Calculated properties

compound, space group, case, experiment, theory, result
YSe, I4/mmm, "I substituting for Se, under -2.4% of biaxial strain in the (001) plane, 1 in 16", -, PBEsol, substitution energy 2.67 eV
cubic diamond (C), -, -, "volume 5.67 Å³/atom (293 K, diffraction)", LDA, volume 5.5 Å³ per atom
Cs2O, R-3m, "(11-20) slab, 8.5 Å film", -, PBE, surface energy 0.13 J/m²
NaLuO2, I41/amd, "(001) surface, 10.1 Å film", -, PBE, computed band gap 2.87 eV
HgZnO2, P3m1, "(11-20) surface, 10.0 Å film", -, PBEsol, mean distance to the nearest neighbour 1.954 Å; distance between the film's outermost nuclei 8.728 Å; shortest distance between two atoms 1.835 Å
In2Ga4P5As, Pm, "neutral Ga-on-In antisite (next to 2 As and 2 P), 24-atom cell, from the pure elements", -, PBEsol, formation energy -0.48 eV
Pd2GeSi, P21, "(100) surface, 4.9 Å film", -, PW91, density of states within about 0.2 eV of the Fermi level 0.271 states/eV per atom
rutile VO2, -, "(100) slab, 9.2 Å film", -, PBE, density of states within about 0.2 eV of the Fermi level 0.406 states/eV per atom; spin polarisation near the Fermi level 97.95 %; largest spin moment on one atom 1.376 μB
TaNbSi2C4, P3m1, -, -, WC, density of states within about 0.4 eV of the Fermi level 0.367 states/eV per atom
GaAlN2, -, "(110) film, about 10 Å thick ({100} on the underlying cubic axes)", -, HSE06@PBE, ionization potential 5.09 eV
BiTaO4, I4_1/amd, "(110) slab, 10.6 Å film", -, revPBE, ionization potential 7.13 eV
ZrTiSi2, Pmn21, "(100) surface, 7.4 Å film", -, LDA, work function 3.98 eV